Simulation summary

CuAu-ordered GaP$_{0.5}$As$_{0.5}$ by revPBE → theoretical smallest direct gap 0.691 eV [measured: GaP0.5As0.5 (alloy, F-43m): smallest direct gap 2.04 eV (polycrystal, 1e+17 carriers per cm³, 300 K, electroreflectance)]
CsNaSe in P4/nmm by PBE0@PBE → theoretical smallest direct gap 3.692 eV
Al6N5As in Cm by DFT-r2SCAN → theoretical smallest direct gap 0.368 eV
tin platinum sulfide (SnPtS$_{4}$) in P$\bar{3}$m1, under biaxial strain of +2% in the (0001) plane by DFT-HSE06 → theoretical smallest direct gap 1.859 eV
zinc tin oxide (ZnSn$_{3}$O$_{4}$) in P4mm, under 6 GPa pressure by optB88-vdW → theoretical smallest direct gap 1.192 eV
indium tungsten oxide (In$_{6}$WO$_{12}$) in R$\bar{3}$, +1% [1$\bar{1}$00] uniaxial strain, lateral dimensions fixed by HSE06@PBE → theoretical smallest direct gap 3.595 eV
RuFeTe2Se2 in P2/m, +1.5% biaxial strain in the (100) plane by DFT (LDA) (remark: doubtful: the gap is so narrow that the bands may be crossed or inverted) → theoretical smallest direct gap 0.516 eV
palladium telluride (PdTe$_{2}$), 2D sheet, both in-plane lattice constants changed by -1% by DFT-r2SCAN → theoretical smallest direct gap 1.500 eV
ordered AlP$_{0.5}$As$_{0.5}$ in C2 by DFT-HSE06 → theoretical smallest direct gap 2.185 eV
ordered In$_{0.5}$Sc$_{0.25}$Al$_{0.25}$N in I$\bar{4}$ by DFT-HSE06 → theoretical smallest direct gap 2.984 eV
ordered GaSe$_{0.5}$S$_{0.5}$ in P6$_{3}$mc by GW (G₀W₀@PBEsol) → theoretical smallest direct gap 2.122 eV
Ca$_{3}$PSb in Pmm2, under biaxial strain of -2.25% in the (010) plane by HSE06@PBE → theoretical smallest direct gap 0.750 eV
yttrium scandium indium nitride (YSc$_{2}$InN$_{4}$) in P2/m, under biaxial strain of +2.4% in the (001) plane by DFT-r2SCAN → theoretical smallest direct gap 1.154 eV
ordered Hf$_{0.5}$Zr$_{0.25}$Ti$_{0.25}$O$_{2}$ in Cm, under 4 GPa pressure by DFT-PBE → theoretical smallest direct gap 3.179 eV
ordered SnS$_{0.75}$Se$_{1.25}$ in Cm by PBEsol+D3 → theoretical smallest direct gap 0.666 eV
alpha-CaF$_{2}$ by GW (G₀W₀@PBE) → theoretical smallest direct gap 10.63 eV [measured: smallest direct gap 11.7 eV (fluorite, single crystal, Γ15-Γ1 interband transition, above exciton peak, reflection spectra)]
marcasite-type RuAs$_{2}$, uniaxial strain ∥ [010]: +1% by DFT-PBEsol → theoretical smallest direct gap 0.795 eV
strontium titanium tin oxide (Sr$_{2}$TiSnO$_{6}$) in P4/mmm, at the lattice parameters of Sr$_{2}$PbSnO$_{6}$ by DFT-PBE → theoretical smallest direct gap 1.002 eV
PtTe2, sheet by PW91 → theoretical smallest direct gap 1.021 eV
ordered Ga$_{0.5}$In$_{0.5}$N in P3m1 by GLLB-SC → theoretical smallest direct gap 1.046 eV [measured: Ga0.5In0.5N (alloy, wurtzite, P63mc): band gap 1.75 eV (film, 295 K, optical absorption)]
ordered In$_{0.5}$Ga$_{0.5}$S, 2D sheet, uniaxial strain of +1.5% in the sheet plane, transverse to the shortest primitive vector by PBE0@PBE → theoretical smallest direct gap 3.556 eV
BaLiTeF in P4/nmm, -1.6% biaxial strain in the (110) plane by PBE0@PBE → theoretical smallest direct gap 4.032 eV
TiSiO$_{4}$ in Cmmm by DFT-HSE06 → theoretical smallest direct gap 2.683 eV
ordered Ga$_{0.5}$Al$_{0.5}$P$_{0.5}$Sb$_{0.5}$ in R3m by HSE06@PBE → theoretical smallest direct gap 0.885 eV
SnS2 in Fd-3m, +0.75% biaxial strain in the (001) plane by HSE06@PBE → theoretical smallest direct gap 2.043 eV [measured: unstrained SnS2 (P-3m1): smallest direct gap 2.88 eV (optical measurement)]
GaAsP2Se6 in P21, +2% biaxial strain in the (100) plane by DFT-PBEsol → theoretical smallest direct gap 0.531 eV
ordered WS$_{1.5}$Se$_{0.5}$ in P3m1, under biaxial strain of +0.5% in the (0001) plane by LDA (VWN) → theoretical smallest direct gap 1.364 eV
BiSb$_{3}$Te$_{6}$ in Pm by PBE+D3(BJ) (remark: doubtful: the gap is so narrow that the bands may be crossed or inverted) → theoretical smallest direct gap 0.048 eV [measured: BiSb3Te6 (alloy, R-3m): band gap 0.17 eV (FTIR absorption edge)]
antiperovskite Na$_{3}$OCl, under biaxial strain of -1% in the (001) plane by DFT-HSE06 → theoretical smallest direct gap 3.831 eV
bromellite (BeO), uniaxial strain ∥ [0001]: +1.6% by DFT-PBEsol → theoretical smallest direct gap 7.323 eV [measured: unstrained BeO (P63mc): band gap 10.6 eV]
tungsten sulfide (WS$_{2}$), 2D sheet, both in-plane lattice constants changed by -1% by GLLB-SC → theoretical smallest direct gap 2.843 eV
RbLiF2 in C2/c by HSE06@PBE → theoretical smallest direct gap 8.653 eV